With Stillinger-Weber (force field), we obtain for trigonal ordered Hg$_{0.5}$Zn$_{0.5}$S [P3m1] (+3% axial strain along [11-20] at fixed cross-section) a min. optical phonon freq. at Γ (imag. as negative) of 67.53 cm^-1.

With DFT-PBEsol, we obtain for rhombohedral Zr$_2$MoRh$_3$ [R-3m] (-3% (0001) biaxial strain) a DOS near E$_F$ (about ±0.2 eV) of 0.818 states/eV per atom.

Experimentally, NaBr (Fm-3m) has a volume of 26.65 Å³/atom (305 K, diffraction). With DFT-r2SCAN, we obtain for rock-salt NaBr [Fm-3m] a V/N of 26.1 A^3/atom.

Calculations on tetragonal CaCu$_2$SnSe$_4$ [I-4] with MACE-MPA-0 (machine-learned potential) yield a c$_{44}$ of 12.76 GPa.

With DFT-PBE, we obtain for AuCd2CuPb2 [F222] (+3% strain applied along the [001] axis) (remark: doubtful) a tension-positive uniaxial stress of 1.160 GPa.

Measurements on unstrained C (Fd-3m) find a volume of 5.67 Å³/atom (diffraction). With DFT (LDA), we obtain for C [R-3m] (+0.8% biaxial strain in the (0001) plane) a V/N of 9.0 A^3/atom.

With vdW-DF, we obtain for rhombohedral HfTiC [R3m] (remark: doubtful: it includes the strain energy of another functional's geometry) a heat of formation of -0.71 eV atom⁻¹.

With DFT-PBEsol, we obtain for tetragonal InLiO [P4/mmm] (-1.5% (001) biaxial strain) an out-of-plane strain ε$_⊥$ for the (001) orientation of 0.287 %.

With DFT-PBEsol, we obtain for Ni2In-type Fe$_2$Ge a V/N of 11.8 A^3/atom.

Calculations on CsRbOs4O12 [I-4m2] with PW91 yield a DOS near E$_F$ (about ±0.4 eV) of 0.547 states/eV per atom.

Calculations on KLiTa2O6 [Pmm2] (+1.6% uniaxial strain along [010], other dimensions held) with DFT-PBE yield a mean nearest-neighbour distance of 2.042 Å, a distance from tantalum to the closest atom in its first coordination shell of 1.882 Å and a longest Ta bond length in the first coordination shell of 2.160 Å.

With DFT-PBE, we obtain for monoclinic WGeSiO$_6$ [P2] (-1% (001) biaxial strain) a longest Si bond length in the first coordination shell of 1.640 Å and an out-of-plane strain ε$_⊥$ for the (001) orientation of 0.756 %.

With PBE+U, we obtain for monoclinic Ag$_4$VF$_7$ [Cm] a maximum site-projected spin moment of 1.890 μ_B.

With mBJ, we obtain for rhombohedral ordered Cd$_{0.5}$Zn$_{0.5}$O [R3m] (6 GPa) a computed energy gap of 1.64 eV.

With PBE+D3(BJ), we obtain for WMoP2Br2 [P-6m2] (at 2 GPa) a V/N of 17.5 A^3/atom.

With rev-vdW-DF2, we obtain for hexagonal WHfS$_2$Te$_2$ [P-6m2] (fixed WReS$_2$Te$_2$ cell) a DOS near E$_F$ (about ±0.2 eV) of 0.517 states/eV per atom.

With LAK, we obtain for monoclinic GeSiCSn [Pm] a DOS near E$_F$ (about ±0.2 eV) of 0.274 states/eV per atom.

Calculations on orthorhombic NaAuO [Cmme] with DFT-PBEsol yield a shear modulus (VRH average) of 6.49 GPa, a polycrystalline Young's modulus (Hill) of 18.62 GPa, a Poisson's ratio from the Hill-averaged bulk and shear moduli of 0.435, an isotropic aggregate V$_P$ of 2.817 km s⁻¹ and a polycrystalline transverse sound velocity of 0.958 km s⁻¹.

With DFT-PBE, we obtain for a sheet of TaWS4 a mean nearest-neighbour distance of 2.437 Å, an out-of-plane distance between the outermost atoms of 3.138 Å, a lattice parameter a of 3.272 Å, a lattice parameter b of 5.685 Å and an average S-site bond length (3 nearest neighbors) of 2.450 Å.

Calculations on PtNi3Ge4 [P4/mmm] with PET-OMat-S (machine-learned potential) yield a V/N of 14.0 A^3/atom.

Calculations on Sc2BiNiO6 [R3] with DFT-PBE yield a net magnetization of 0.10 μB per atom.

Measurements on Mg3Sb2 (P-3m1) find a volume of 26.18 Å³/atom (diffraction). Calculations on α-Mg$_3$Sb$_2$ with revPBE yield a V/N of 27.3 A^3/atom.

Calculations on MgB2ZrO6 [R-3] (-1.5% biaxial strain in the (0001) plane) with DFT-PBE yield a computed energy gap of 4.25 eV.

When unstrained FeB (beta-FeB type, Pnma) is measured, the saturation moment per atom is 0.55 μB (4 K, magnetometry). With DFT (LDA), we obtain for beta-FeB [Pnma] (+0.8% (001) biaxial strain) a net magnetization of 0.54 μB per atom.